formula	space group	case	theory	remark	WF [eV]	measured
YCo2In	Pmma	(001) face, film thickness 7.1 Å	r2SCAN	doubtful	3.99	-
ordered Ba0.75Sr0.25	Cmcm	(001) face, film thickness 6.8 Å	HSE12s	-	2.35	-
RhPt2Ga2	P-3m1	(10-10) face, film thickness 10.7 Å	PBEsol	-	4.71	-
FeCo3Ga2	P4/mmm	(110) surface, 8.0 Å film	SCAN+rVV10	doubtful	4.92	-
Ca3Pt4Si2	C2/m	(010) face, film thickness 8.5 Å	HSE06	-	3.62	-
NbRuCo	-	(11-20) film, about 8 Å thick	PBEsol	-	4.75	-
InGa4Al	C2/m	(100) face, film thickness 10.2 Å	LDA	-	4.31	-
Ta5Cr	C2/m	(110) face, film thickness 9.1 Å	PBEsol	-	3.85	-
RuAgO4	P-1	(010) face, film thickness 4.8 Å	r2SCAN+D3(BJ)-ATM	-	5.58	-
V2Se3	P2_1/m	(010) face, film thickness 6.5 Å	PBEsol	-	4.99	-
orthorhombic IrSi	-	(110) face, film thickness 9.8 Å	vdW-DF-cx	-	5.01	IrSi (Pnma): work function = 5.08 eV (photoemission in UHV)
ordered W0.5Mo0.5	Amm2	(010) face, film thickness 8.9 Å	HSE06	-	4.83	-
MoPt3Pd3	P63/m	(0001) surface, 9.0 Å film	PBEsol	-	5.31	-
MgScNiCu	F-43m	(110) face, film thickness 8.8 Å	TASK	-	3.26	-
Rb2NaHgF6	I4/m	(100) face, film thickness 6.1 Å	PBEsol	-	7.03	-
CsRh2As2	I4/mmm	(101) face, film thickness 3.8 Å	TM	-	3.88	-
SrLaAgIn	F-43m	(110) surface, 11.0 Å film	HSEsol+SOC	-	2.99	-
AuAg	P-6m2	(11-20) face, film thickness 7.1 Å	WC	-	4.75	-
Hf3Cu4Si2	P-62m	(10-10) face, film thickness 16.2 Å	HSE06	-	3.41	-
B19 WIr	Pmma	(001) surface, 14.4 Å film	r2SCAN	-	5.15	-
LaAuIn	-	(001) thin film, film thickness ~12 Å, plane indexed on the ordered lattice, Ca replacing the outermost La atoms	HISS+SOC	-	3.10	-
Ni3AgSn2Bi	Cm	(010) face, film thickness 6.3 Å	HISS	-	4.49	-
BaGa2Si2	Cmcm	(110) face, film thickness 11.9 Å	r2SCAN	-	2.98	-
Pd2AuZn	-	(110) film, about 9 Å thick, with Ag for the outermost Au	vdW-DF3-opt2	-	5.01	-